Calculated properties

[MACE-MPA-0 (machine-learned potential)] Co1 Fe6 Ni1 (space group P4/mmm): Hill shear modulus = 87.44 GPa, E_Hill = 228.4 GPa, C11 = 342.9 GPa, C12 = 83.76 GPa, C13 = 162.7 GPa, C33 = 260.4 GPa
[PET-OMat-S (machine-learned potential)] Zn5HgTe6 (space group P3m1): Hill shear modulus = 18.14 GPa, E_Hill = 47.22 GPa, C11 = 67.84 GPa, C12 = 27.18 GPa, C13 = 22.72 GPa, C33 = 75.68 GPa
[DFT (PBEsol)] rock salt LiI: Hill shear modulus = 15.28 GPa, E_Hill = 37.56 GPa, C11 = 43.80 GPa, C12 = 12.75 GPa, C44 = 15.12 GPa [experiment: shear modulus = 10.89 GPa (NaCl structure, polycrystal, 298 K, Voigt-Reuss-Hill average of single-crystal constants, from single-crystal elastic constants), Young's modulus = 27.45 GPa (NaCl structure, polycrystal, 298 K, Voigt-Reuss-Hill average of single-crystal constants, from single-crystal elastic constants), C11 = 28.5 GPa (NaCl type, 298 K, adiabatic), C12 = 14.3 GPa (an adiabatic constant, at room temperature), C44 = 13.5 GPa (300 K)]
[PET-MAD-S 1.6+D3(BJ) (machine-learned potential)] Al1 Ga1 In1 P3 (space group P3m1): Hill shear modulus = 41.25 GPa, E_Hill = 104.8 GPa, C11 = 137.1 GPa, C12 = 47.83 GPa, C13 = 39.38 GPa, C33 = 158.0 GPa
[r²SCAN+SOC] As4 Sn3 (space group P-43m): Hill shear modulus = 25.23 GPa, E_Hill = 63.24 GPa, C11 = 65.56 GPa, C12 = 31.29 GPa, C44 = 32.70 GPa
[PET-OMat-S (machine-learned potential)] ordered Sn0.5Ge0.5 (space group F-43m): Hill shear modulus = 27.20 GPa, E_Hill = 67.51 GPa, C11 = 67.76 GPa, C12 = 31.29 GPa, C44 = 35.56 GPa
[GFN1-xTB (tight binding)] B1 P1 (space group P-6m2): Hill shear modulus = 37.40 GPa, E_Hill = 96.37 GPa, energy per atom referenced to the P63/mmc structure = 1.48 meV/atom, Poisson's ratio from the Hill-averaged bulk and shear moduli = 0.288 [experiment: B1 P1 (F-43m): shear modulus = 136 GPa, Young's modulus = 324 GPa, Poisson's ratio = 0.19]
[PET-OMAD-S (machine-learned potential)] Pd1 Pt3 Si4 (space group Pm): Hill shear modulus = 64.67 GPa, E_Hill = 173.1 GPa
[DFT (r2SCAN)] Ga2 Mg1 O4 (space group R3m): Hill shear modulus = 89.37 GPa, E_Hill = 231.3 GPa, energy per atom referenced to the Imma structure = 26.75 meV/atom, Poisson's ratio from the Hill-averaged bulk and shear moduli = 0.294, polycrystalline longitudinal elastic wave velocity v_l = 7.618 km s⁻¹
[PET-MAD-S 1.6 (machine-learned potential)] Cu2 Si2 Th1 (space group P4/nmm): Hill shear modulus = 42.44 GPa, E_Hill = 113.7 GPa, C11 = 186.5 GPa, C12 = 75.62 GPa, C13 = 92.18 GPa, C33 = 171.2 GPa
[PBE+D3] zinc blende CdTe (space group F-43m): Hill shear modulus = 10.05 GPa, E_Hill = 27.36 GPa, C44 = 14.71 GPa, speed of sound (shear waves, polycrystal) = 1.334 km s⁻¹, Debye temperature derived from elastic moduli = 136.4 K [experiment: shear modulus = 14.2 GPa, Young's modulus = 36.52 GPa (cubic), C44 = 19.94 GPa (zincblende, 298 K), transverse speed of sound = 1.7 km/s (zincblende, 300 K), Debye temperature = 160 K (cubic)]
[SevenNet-l3i5 (machine-learned potential)] C1 F3 O1 Rb1 (space group P21/c): Hill shear modulus = 4.40 GPa, E_Hill = 11.84 GPa, Poisson's ratio from the Hill-averaged bulk and shear moduli = 0.344, polycrystalline longitudinal elastic wave velocity v_l = 2.559 km s⁻¹, speed of sound (shear waves, polycrystal) = 1.249 km s⁻¹, Debye temperature derived from elastic moduli = 163.4 K